DFT results

BaCaAuBi [F-43m] by r2SCAN+rVV10 -> max. phonon frequency 164 cm^-1, ω$_{LO}$,max at Γ 143 cm^-1, mean phonon frequency 77 cm^-1, Debye temperature from the mean lattice vibrational frequency 148 K, width of the largest phonon bandgap 6 cm^-1, zero-point vibrational energy 14.3 meV/atom
Sn(SCN)$_{2}$ [P$\bar{1}$] by r2SCAN+rVV10 -> max. phonon frequency 2182 cm^-1, ω$_{LO}$,max at Γ 2182 cm^-1, mean phonon frequency 449 cm^-1, Debye temperature from the mean lattice vibrational frequency 861 K, width of the largest phonon bandgap 1224 cm^-1, zero-point vibrational energy 83.5 meV/atom
SnSe$_{2}$ [Fd$\bar{3}$m] by r2SCAN+rVV10 -> max. phonon frequency 246 cm^-1, ω$_{LO}$,max at Γ 245 cm^-1, mean phonon frequency 137 cm^-1, Debye temperature from the mean lattice vibrational frequency 264 K, width of the largest phonon bandgap 8 cm^-1, zero-point vibrational energy 25.6 meV/atom [measured: SnSe2 (1T, CdI2-type, P-3m1): Debye temperature = 180 K (powder, calorimetric, low-temperature heat capacity)]
Er$_{3}$Al$_{2}$ [P4$_{2}$/mnm] by DFT (r2SCAN) -> max. phonon frequency 311 cm^-1, mean phonon frequency 141 cm^-1, Debye temperature from the mean lattice vibrational frequency 270 K, width of the largest phonon bandgap 76 cm^-1, zero-point vibrational energy 26.2 meV/atom, mass-specific isochoric heat capacity at 298 K 0.214 J/(g K)
Ba3BAsS7 [Pnma] by r2SCAN+rVV10 -> max. phonon frequency 864 cm^-1, mean phonon frequency 220 cm^-1, Debye temperature from the mean lattice vibrational frequency 423 K, width of the largest phonon bandgap 347 cm^-1, zero-point vibrational energy 41.0 meV/atom, mass-specific isochoric heat capacity at 298 K 0.365 J/(g K)
MnGe$_{2}$F$_{6}$ [P2$_{1}$/c] by r2SCAN+U -> max. phonon frequency 576 cm^-1, ω$_{LO}$,max at Γ 576 cm^-1, mean phonon frequency 236 cm^-1, Debye temperature from the mean lattice vibrational frequency 453 K, width of the largest phonon bandgap 30 cm^-1, zero-point vibrational energy 43.9 meV/atom
K$_{4}$PbO$_{4}$ [P$\bar{1}$] by DFT (r2SCAN) -> max. phonon frequency 581 cm^-1, ω$_{LO}$,max at Γ 581 cm^-1, mean phonon frequency 209 cm^-1, Debye temperature from the mean lattice vibrational frequency 400 K, width of the largest phonon bandgap 178 cm^-1, zero-point vibrational energy 38.8 meV/atom
KLaPdO$_{3}$ [C2/m] by DFT (r2SCAN) -> max. phonon frequency 689 cm^-1, ω$_{LO}$,max at Γ 689 cm^-1, mean phonon frequency 256 cm^-1, Debye temperature from the mean lattice vibrational frequency 492 K, width of the largest phonon bandgap 42 cm^-1, zero-point vibrational energy 47.7 meV/atom
BaSb$_{2}$F$_{12}$ [P$\bar{1}$] by r2SCAN+rVV10 -> max. phonon frequency 722 cm^-1, ω$_{LO}$,max at Γ 722 cm^-1, mean phonon frequency 298 cm^-1, Debye temperature from the mean lattice vibrational frequency 571 K, width of the largest phonon bandgap 155 cm^-1, zero-point vibrational energy 55.3 meV/atom
SrMnPtO$_{6}$ [P312] by DFT (r2SCAN) (remark: may be too low, without LO-TO splitting) -> max. phonon frequency 673 cm^-1
Sr$_{2}$AlSbTe$_{5}$ [Cmc2$_{1}$] by r2SCAN+rVV10 -> max. phonon frequency 354 cm^-1, ω$_{LO}$,max at Γ 354 cm^-1, mean phonon frequency 113 cm^-1, Debye temperature from the mean lattice vibrational frequency 217 K, width of the largest phonon bandgap 95 cm^-1, zero-point vibrational energy 21.0 meV/atom
Ag$_{2}$GeS$_{3}$ [Cmc2$_{1}$] by DFT (r2SCAN) -> max. phonon frequency 441 cm^-1, ω$_{LO}$,max at Γ 438 cm^-1, mean phonon frequency 178 cm^-1, Debye temperature from the mean lattice vibrational frequency 341 K, width of the largest phonon bandgap 25 cm^-1, zero-point vibrational energy 33.0 meV/atom
La3LuBeS7 [P63] by DFT (r2SCAN) -> max. phonon frequency 496 cm^-1, ω$_{LO}$,max at Γ 493 cm^-1, mean phonon frequency 202 cm^-1, Debye temperature from the mean lattice vibrational frequency 388 K, width of the largest phonon bandgap 128 cm^-1, zero-point vibrational energy 37.6 meV/atom
CuMnVS$_{4}$ [Imma] by DFT (r2SCAN) -> max. phonon frequency 392 cm^-1, mean phonon frequency 225 cm^-1, Debye temperature from the mean lattice vibrational frequency 432 K, width of the largest phonon bandgap 30 cm^-1, zero-point vibrational energy 41.9 meV/atom, mass-specific isochoric heat capacity at 298 K 0.526 J/(g K)
ZnNiP$_{4}$O$_{12}$ [C2/c] by r2SCAN+U -> max. phonon frequency 1378 cm^-1, ω$_{LO}$,max at Γ 1364 cm^-1, mean phonon frequency 522 cm^-1, Debye temperature from the mean lattice vibrational frequency 1002 K, width of the largest phonon bandgap 122 cm^-1, zero-point vibrational energy 97.1 meV/atom
CsW3Br3Cl4 [P-31c] by r2SCAN+U+rVV10 -> max. phonon frequency 327 cm^-1, mean phonon frequency 159 cm^-1, Debye temperature from the mean lattice vibrational frequency 306 K, width of the largest phonon bandgap 37 cm^-1, zero-point vibrational energy 29.7 meV/atom, mass-specific isochoric heat capacity at 298 K 0.242 J/(g K)
Bi$_{4}$CrS$_{7}$ [C2/m] by DFT (r2SCAN) (remark: has imaginary modes; may be too low, without LO-TO splitting) -> max. phonon frequency 329 cm^-1
CrB-type HfAl [Cmcm] by DFT (r2SCAN) -> max. phonon frequency 407 cm^-1, mean phonon frequency 201 cm^-1, Debye temperature from the mean lattice vibrational frequency 385 K, width of the largest phonon bandgap 77 cm^-1, zero-point vibrational energy 37.3 meV/atom, mass-specific isochoric heat capacity at 298 K 0.221 J/(g K)
CuHgSeCl [Pbam] by DFT (r2SCAN) -> max. phonon frequency 279 cm^-1, ω$_{LO}$,max at Γ 279 cm^-1, mean phonon frequency 122 cm^-1, Debye temperature from the mean lattice vibrational frequency 234 K, width of the largest phonon bandgap 17 cm^-1, zero-point vibrational energy 22.7 meV/atom
BiInS$_{2}$ [R$\bar{3}$m] by r2SCAN+rVV10 (remark: may be too low, without LO-TO splitting) -> max. phonon frequency 229 cm^-1
MnSiO$_{3}$ [Pbcn] by r2SCAN+U -> max. phonon frequency 1106 cm^-1, mean phonon frequency 450 cm^-1, Debye temperature from the mean lattice vibrational frequency 864 K, width of the largest phonon bandgap 128 cm^-1, zero-point vibrational energy 83.7 meV/atom, mass-specific isochoric heat capacity at 298 K 0.651 J/(g K)
CoAsO$_{4}$ [I4$_{1}$md] by r2SCAN+U -> max. phonon frequency 859 cm^-1, mean phonon frequency 474 cm^-1, Debye temperature from the mean lattice vibrational frequency 909 K, width of the largest phonon bandgap 80 cm^-1, zero-point vibrational energy 88.1 meV/atom, mass-specific isochoric heat capacity at 298 K 0.496 J/(g K)
clinohedrite (CaZnSiO$_{4}$·H$_{2}$O) by DFT (r2SCAN) -> max. phonon frequency 3328 cm^-1, ω$_{LO}$,max at Γ 3328 cm^-1, mean phonon frequency 670 cm^-1, Debye temperature from the mean lattice vibrational frequency 1285 K, width of the largest phonon bandgap 1275 cm^-1, zero-point vibrational energy 124.5 meV/atom
double perovskite Sr$_{2}$TbRuO$_{6}$ by DFT (r2SCAN) -> max. phonon frequency 758 cm^-1, mean phonon frequency 302 cm^-1, Debye temperature from the mean lattice vibrational frequency 579 K, width of the largest phonon bandgap 107 cm^-1, zero-point vibrational energy 56.1 meV/atom, mass-specific isochoric heat capacity at 298 K 0.383 J/(g K)